DFT results

BEEF-vdW predicts that tetragonal Ti2Pd4Ni2B (No. 139) has an average volume per atom of 13.9 Å³/atom.
GGA-PBEsol gives tetragonal SbGaO2Se (No. 99) ((001) in-plane biaxial strain of +1.5%) an average volume per atom of 16.6 Å³/atom.
r²SCAN gives CaCoRuGe2 (I-4m2) (+1.6% uniaxial strain along [001]) an average volume per atom of 17.2 Å³/atom.
MEAM (force field) gives orthorhombic MnFe8Ni3 (No. 47) an average volume per atom of 11.7 Å³/atom.
r²SCAN predicts that trigonal Mg3Cu2Zn2P4 (No. 164) (under uniaxial strain of -2.4% in the [11-20] direction) has an average volume per atom of 16.1 Å³/atom.
rev-vdW-DF2 gives orthorhombic Mo2VReS8 (No. 44) ((010) in-plane biaxial strain of +1.2%) an average volume per atom of 17.8 Å³/atom.
r²SCAN gives orthorhombic TaRh2 (No. 65) an average volume per atom of 14.9 Å³/atom.
SevenNet-0 (machine-learned potential) gives orthorhombic NbCrMo4 (No. 65) an average volume per atom of 15.7 Å³/atom.
GGA-PBEsol gives epsilon-niobium nitride an average volume per atom of 10.6 Å³/atom. As measured, NbN (Fm-3m) has a volume of 10.57 Å³/atom (diffraction).
MACE-MPA-0 (machine-learned potential) gives SrRu2O6 (P-31m) an average volume per atom of 14.6 Å³/atom.
HSEsol predicts that hexagonal CrWB4 (No. 191) (remark: doubtful) has an average volume per atom of 8.2 Å³/atom.
r²SCAN predicts that triclinic Fe3As2O8 (No. 2) ((001) in-plane biaxial strain of +1%) has an average volume per atom of 12.7 Å³/atom.
PET-OMat-S (machine-learned potential) gives Mo2WCo3AlGe2 (Pm) an average volume per atom of 13.5 Å³/atom.
vdW-DF3-opt2 gives hexagonal Sr6Ca6SnSi5 (No. 174) an average volume per atom of 30.2 Å³/atom.
GGA-PBEsol predicts that monoclinic CoTiVO4 (No. 8) has an average volume per atom of 9.7 Å³/atom.
SevenNet-0 (machine-learned potential) predicts that CoNi2Sb8 (P-1) has an average volume per atom of 22.3 Å³/atom.